{"compound": "cubic CoLa₂O₆Ti", "space_group": "Fm-3m", "method": "PBEsol", "remark": "doubtful", "volume [Å³/atom]": 11}
{"compound": "Sn2PbSi", "space_group": "Pmm2", "system": "+0.75% biaxial strain in the (001) plane", "method": "LAK", "remark": "doubtful", "DOS within ~0.2 eV of EF [states/eV per atom]": 0.084}
{"compound": "tetragonal Au₄Cr", "space_group": "I4/m", "system": "+1% uniaxial strain parallel to [100]", "method": "PBEsol", "calculated energy gap [eV]": 0.0}
{"compound": "monoclinic ordered SnS₀.₂₅Se₁.₇₅", "space_group": "Pm", "method": "r²SCAN+rVV10", "remark": "doubtful: it includes the strain energy of another functional's geometry", "E_form [eV/atom]": -0.2}
{"compound": "orthorhombic AuCu₅Sn₂", "space_group": "Amm2", "method": "LDA", "remark": "doubtful: it includes the strain energy of another functional's geometry", "E_form [eV/atom]": 0.0}
{"compound": "cubic Cu", "space_group": "Fm-3m", "measured": "volume 11.49 Å³/atom (180 K, diffraction)", "method": "PBE", "volume [Å³/atom]": 12}
{"compound": "rhombohedral LiLuO₂", "space_group": "R-3m", "method": "PBEsol", "εs": 29}
{"compound": "trigonal GeMg₄O₈Si", "space_group": "P3m1", "method": "PBE", "softest optical mode frequency at q = 0 (negative if unstable) [cm^-1]": 135.0, "orientationally averaged electronic relative permittivity εr,∞": 2.981}